| formula | symmetry | system | method | remark | result | experimental value |
|---|---|---|---|---|---|---|
| Cu4Ag2Al9 | C2/m | - | EAM (force field) | - | volume 16 Å³ per atom | - |
| NaLaZr2O6 | R3 | - | DFT (PBEsol) | - | calculated band gap 3.9 eV | - |
| monoclinic Cr5Te8 | - | - | LAK | - | magnetic moment 1.1 μB per atom | CrTe1.6 (alloy, C2/m): saturation moment per atom 0.9231 μB (saturation magnetization) |
| Nb4CuTe8 | F-43m | - | PET-OMat-S (machine-learned potential) | without LO-TO splitting | highest zone-center phonon 231 cm⁻¹ | - |
| orthorhombic MgSc3O | Cmcm | - | optB86b-vdW | - | calculated band gap 0.0 eV | - |
| ZrPdPb | F-43m | on the lattice of TiPdPb | DFT-LDA | doubtful: the run may have ended in a false, metastable or unconverged electronic or spin state | calculated band gap 0.0 eV | - |
| orthorhombic PdSn4 | Ccce | +1% strain applied along the [100] axis | WC | doubtful | density of states within about 0.2 eV of the Fermi level 0.418 states/eV per atom | - |
| Rb4Al5In | Imm2 | - | r2SCAN meta-GGA | - | longest distance from In to its first shell of neighbours 2.904 Å | - |
| cubic Ba2NiO4 | Fd-3m | - | SevenNet-l3i5 (machine-learned potential) | - | shear modulus (Hill average) 26.89 GPa; Young's modulus (Hill average) 72.36 GPa; elastic constant C11 123.3 GPa; elastic constant C12 55.61 GPa; elastic constant C44 23.04 GPa; Poisson's ratio (Hill average) 0.346 | - |
| tetragonal ZrVCu2Pb4 | P4mm | - | DFT (PBEsol) | - | volume 21 Å³ per atom | - |
| rhombohedral Pb2CdSnSe4 | R-3m | - | r2SCAN meta-GGA | - | elastic Debye temperature 199.7 K | - |
| trigonal Ni5Ag3In4 | P3m1 | +4.5% strain applied along the [11-20] axis | r2SCAN meta-GGA | - | volume 16 Å³ per atom | - |
| orthorhombic BiInO3 | Pna21 | +0.75% (100) biaxial strain | HSE06 hybrid DFT | - | onset of strong absorption (10 per μm) 4.330 eV; reflectance at 589 nm 15.70 %; refractive index at 589 nm 2.313; extinction coefficient at 589 nm 0.000; refractive index at 193 nm 2.212; extinction coefficient at 193 nm 1.442 | - |
| LuPt2Al | Fm-3m | - | DFT (PBEsol) | - | lowest optical phonon at the zone centre (negative if imaginary) 69.19 cm⁻¹ | - |
| trigonal In5AlN3As3 | P3m1 | - | MVS | - | density of states within about 0.4 eV of the Fermi level 0.118 states/eV per atom | - |
| rhombohedral Ga2Al5P7 | R3m | -1% strain applied along the [11-20] axis | SevenNet-l3i5+D3(BJ) (machine-learned potential) | - | energy relative to the unstrained cell 0.709 meV/atom; uniaxial stress, positive in tension -1.145 GPa | - |